Simulation summary

Calculations on the (010) surface of In2GaP2As [Imm2] (18.4 Å film) with vdW-DF-C09 yield an IP of 4.9 eV.

With PBE, we obtain for a (11-20)-oriented surface of Cd₂PI [No. 156] (thickness t = 8.7 Å) an IP of 5.2 eV.

Calculations on a (0 1 0)-oriented surface of Mg₄Se₃Te [No. 8] (thickness t = 4.3 Å) with HSE06+D3(BJ) yield an IP of 6.8 eV.

With r2SCAN, we obtain for the (11-20) surface of HgZnSe2 [R3m] (8.3 Å film) an IP of 5.8 eV.

Calculations on a (11-20) thin film of GaP (gallium phosphide) (ca. 8 Å thick, outermost phosphorus exchanged for antimony) with HSE06@PBE yield an IP of 5.3 eV.

With LDA, we obtain for a (11-20)-oriented surface of Ga₂AlP₃ [No. 156] (thickness t = 3.9 Å) an IP of 5.8 eV.

Calculations on a (1 0 0)-oriented surface of orthorhombic magnesium silicon nitride (thickness t = 13.3 Å) with PBE0@PBE yield an IP of 6.1 eV.

With PBE, we obtain for a free-standing 2D crystal of WSTe [No. 186] (2L) (remark: doubtful) an IP of 3.0 eV.

With r2SCAN, we obtain for the (100) surface of GaAlAs2 [Pmn21] (10.1 Å film) an IP of 5.4 eV.

Calculations on the (100) surface of SnSi2 [C2/m] (6.2 Å film, hydrogen-capped) with HSE06 yield an IP of 5.2 eV.

Calculations on a (11-20)-oriented surface of Hg₄CdSeTe₄ [No. 160] (thickness t = 9.1 Å) with PBEsol yield an IP of 5.0 eV.

With r2SCAN, we obtain for a (0 1 0)-oriented surface of GeSi₅ [No. 44] (H-terminated 17.4 Å slab) an IP of 4.7 eV.

With PBEsol+D3(BJ), we obtain for a (1 1 0)-oriented surface of CsKF₂ [No. 123] (thickness t = 11.4 Å) an IP of 5.3 eV.

Calculations on a free-standing 2D crystal of ScSbSeTe₂ [No. 160] (1 monolayer) with LDA (remark: doubtful) yield an IP of 4.7 eV.

With PBE+D3(BJ), we obtain for a free-standing 2D crystal of WSSe [No. 164] (2L) an IP of 4.5 eV.

With r2SCAN, we obtain for a (1 1 0)-oriented surface of cubic indium phosphide [No. 216] (thickness t = 8.3 Å) an IP of 5.5 eV. When it is measured, the ionisation energy is 5.85 eV ((110) face, photoemission).

Calculations on I substituting for Se (site 2 of 3) in a sheet of W2Mo2S5Se3 (11.1% I) with LAK (remark: doubtful) yield an IP of 4.3 eV.

With PBEsol, we obtain for a (0 0 1)-oriented surface of clinoenstatite-type magnesium metagermanate (thickness t = 7.6 Å) an IP of 6.6 eV.

With PBE+D3(BJ), we obtain for a free-standing 2D crystal of CdBrI [No. 156] (2L) (remark: doubtful) an IP of 6.5 eV.

Calculations on a (0 1 0)-oriented surface of PdSeS [No. 29] (thickness t = 5.9 Å) with rev-vdW-DF2 yield an IP of 5.4 eV.

Calculations on a (1 1 0)-oriented surface of zinc-blende SiGe (H-terminated 5.9 Å slab) with r2SCAN yield an IP of 4.8 eV.

Calculations on a (1 1 0)-oriented surface of thortveitite-type magnesium pyroarsenate (thickness t = 10.3 Å) with HSE06@PBE (remark: doubtful: the cells may differ in a second way, such as a distortion that only some of them made, so their differences needn't come from the stated change) yield an IP of 9.1 eV.

With HSE06@PBE, we obtain for a (1 1 0)-oriented surface of Sr₂InPO₆ [No. 225] (thickness t = 10.9 Å) an IP of 6.5 eV.

Calculations on the (110) surface of zinc-blende GaSb [F-43m] (11.0 Å film) with PBE yield an IP of 4.5 eV. In the lab, it shows an ionisation energy of 4.76 eV (single crystal, (110) face, photoelectric threshold).